First-principles data

crystal  symmetry  system  method  calculated electronic band gap [eV]  lab value
SmPd2Zn2  #139  -  GGA-PBE  0.00  -
AgYO2  #194  -1.5% (11-20) biaxial strain, out-of-plane dimension fixed  r²SCAN  3.09  -
Li2CuAlN2  #31  -  GGA-PBEsol  0.00  -
AgH2OCl  #63  -  SCAN  2.11  -
ilmenite-type MgGeO3  R-3  -  HSE  5.44  MgGeO3 (Pbca): optical gap = 5.68 eV (polycrystal, 295 K, diffuse reflectance)
SnReS3Se  #156  -  optB86b-vdW  0.00  -
W2TeS6O3  #65  -  HSE  0.00  -
AlGaAs2  #156  at the lattice parameters of AlGaP2  HSE06@PBE  1.82  -